Formula & Space group & Case & Method & Remark & ω_max(Γ) [cm^-1] & observed \\
\hline
RhNiAl2 & P4/mmm & - & PBE & without LO-TO splitting & 388 & - \\
LaBiTi2O6 & P4/mmm & - & SevenNet-l3i5 (machine-learned potential) & without LO-TO splitting & 645 & - \\
MgSnP2 & P3m1 & - & SevenNet-l3i5 (machine-learned potential) & without LO-TO splitting & 334 & - \\
Al3InN4 & Pm-3m & -3% uniaxial strain along [110] & LDA & without LO-TO splitting & 810 & - \\
NbSe2 & - & isolated sheet, +0.75% biaxial strain in its plane & MACE-MPA-0 (machine-learned potential) & without LO-TO splitting & 288 & - \\
In2AsP & P-4m2 & +2% uniaxial strain along [001], other dimensions held & GFN1-xTB (tight binding) & without LO-TO splitting & 315 & - \\
TiF2Br2 & Cmmm & -0.8% biaxial strain in the (010) plane & PBE+D3(BJ) & without LO-TO splitting & 459 & - \\
TiWAs2 & Imm2 & +1% biaxial strain in the (010) plane, other dimensions held & PBEsol & without LO-TO splitting & 327 & - \\
zincblende ZnSe & - & -2% biaxial strain in the (001) plane & PBEsol & without LO-TO splitting & 217 & unstrained ZnSe (zinc blende, F-43m): highest zone-centre phonon = 205 cm⁻¹ (powder, 300 K, Raman scattering) \\
SrSn2 & P6/mmm & - & LDA & without LO-TO splitting & 154 & - \\
hexagonal La2O2S & - & +2.4% biaxial strain in the (11-20) plane, other dimensions held & PET-OMat-S (machine-learned potential) & without LO-TO splitting & 381 & - \\
Mg2Cd2Zn3O7 & R3m & - & SevenNet-0 (machine-learned potential) & without LO-TO splitting & 575 & - \\